half-Heusler TaIrSn / hybrid DFT (HSE06) / calculated band gap 1.6 eV [experiment: optical gap = 2.4 eV (diffuse reflectance)]
GeSi3 in P-6m2 / LDA+SOC / calculated band gap 0.2 eV
InGa3PSb3 in P3m1, #156, uniaxially strained by -2% along [1-100] / mBEEF / calculated band gap 0.0 eV
NaMoAl2F6 in Fm-3m, #225 / evGW0@r²SCAN / calculated band gap 3.0 eV
Rb2KNaAu4Se2S2 in Imm2 / hybrid DFT (HSE06) / calculated band gap 2.6 eV
CoSc2 in I4/mcm / DFT (r2SCAN) / calculated band gap 0.0 eV
CoPdNi4 in P3m1, #156, uniaxial [11-20] strain of +2.4%, laterally clamped / PBEsol+DMFT / calculated band gap 0.0 eV
Ca4GeSe5 in I4 / hybrid DFT (HSE06) / calculated band gap 2.8 eV
YLuV2Se8 in I-4, +0.75% biaxial strain in the (001) plane / HSE12 / calculated band gap 1.2 eV
MgCd2Zn3O6 in P3m1, #156 / B3LYP / calculated band gap 1.8 eV
Nb2PtAl3 in Cmmm, #65, -1% (001) biaxial strain / hybrid DFT (HSE06) / calculated band gap 0.0 eV
Ga6N2P3As in P3m1, #156, (0001) biaxial strain, ε_∥ = +3%, ε_⊥ = 0 / HISS / calculated band gap 0.0 eV
Fe7Al2 in P-3m1 / r²SCAN+rVV10 / calculated band gap 0.0 eV
Ga4NP2As in Cm, +2.4% biaxial strain in the (001) plane / DFT (r2SCAN) (remark: doubtful: the gap is so narrow that the bands may be crossed or inverted) / calculated band gap 0.0 eV
Zn2Cu in P4/nmm, #129, (001) biaxial strain, ε_∥ = -3.6%, ε_⊥ = 0 / MGGAC / calculated band gap 0.0 eV
ScNi4Pb in Cmmm / DFT (r2SCAN) / calculated band gap 0.0 eV